Computed values

Crystal & Space group & Case & Method & Remark & Result & measured \\
\hline
Pd$_{2}$GeSi & No. 4 & +2.4% biaxial (001) strain at constant perpendicular cell length & LDA & - & density of states within about 0.2 eV of the Fermi level 0.317 states/eV per atom & - \\
hafnium zirconium vanadium selenide (HfZrVSe$_{6}$) & - & 2D sheet, in-plane ε$_{xx}$ = ε$_{yy}$ = +2% & PW91 & - & density of states within about 0.2 eV of the Fermi level 0.611 states/eV per atom; spin polarisation near the Fermi level 34.23 %; largest spin moment on one atom 1.783 μB & - \\
palladium ditelluride (PdTe$_{2}$) & No. 164 & P = 1.5 GPa & PBE & - & density of states within about 0.2 eV of the Fermi level 0.493 states/eV per atom; mean Fermi velocity 6.539 10⁵ m/s; Drude plasma energy (mean over directions) 5.614 eV; Drude plasma energy (in the basal plane) 5.781 eV; Drude plasma energy (along c) 5.263 eV; resistivity times mean free path, ρλ (mean over directions) 12.96 10⁻¹⁶ Ω m² & PdTe2 (P-3m1) at ambient pressure: plasma energy = 4.5 eV (in the basal plane, 10 K, infrared reflectivity); PdTe2 (P-3m1): plasma energy = 4.5 eV (roughly, in the basal plane, at a low temperature, from the optical conductivity's spectral weight, on a single crystal) \\
zinc-blende manganese mononitride & No. 216 & - & PBEsol & doubtful & density of states within about 0.2 eV of the Fermi level 0.618 states/eV per atom & - \\
thallium bismuth molybdenum oxide (TlBiMo$_{2}$O$_{6}$) & No. 25 & +3% (100) biaxial strain & LDA & - & density of states within about 0.2 eV of the Fermi level 0.329 states/eV per atom & - \\
hcp scandium & No. 194 & - & PBE & - & density of states within about 0.2 eV of the Fermi level 2.021 states/eV per atom & - \\
intermetallic Pd$_{3}$Cu$_{3}$Sn$_{2}$ & No. 166 & - & r2SCAN & - & density of states within about 0.2 eV of the Fermi level 0.288 states/eV per atom & - \\
intermetallic Ru$_{2}$Ni & No. 225 & with the lattice vectors of Fe$_{2}$Ni & LDA & - & density of states within about 0.2 eV of the Fermi level 1.451 states/eV per atom; mean Fermi velocity 3.865 10⁵ m/s; largest spin moment on one atom 0.000 μB & - \\
TaWMoP3 & P3m1 & - & rSCAN & doubtful: the k-mesh, or the interpolation on it, may be too coarse & density of states within about 0.2 eV of the Fermi level 0.430 states/eV per atom & - \\
intermetallic Ru$_{2}$Cu$_{3}$ & No. 166 & - & PBEsol & - & density of states within about 0.2 eV of the Fermi level 0.763 states/eV per atom & - \\
intermetallic TiNiAl$_{4}$ & No. 38 & applied [100]–[001] shear of +4.5% & r²SCAN+rVV10 & - & density of states within about 0.2 eV of the Fermi level 0.488 states/eV per atom; energy relative to the unstrained cell 9.063 meV/atom; shear stress 4.494 GPa & - \\
strontium titanium niobium oxide (Sr$_{2}$TiNbO$_{6}$) & No. 123 & - & RPBE & doubtful: the k-mesh, or the interpolation on it, may be too coarse & density of states within about 0.2 eV of the Fermi level 0.209 states/eV per atom & - \\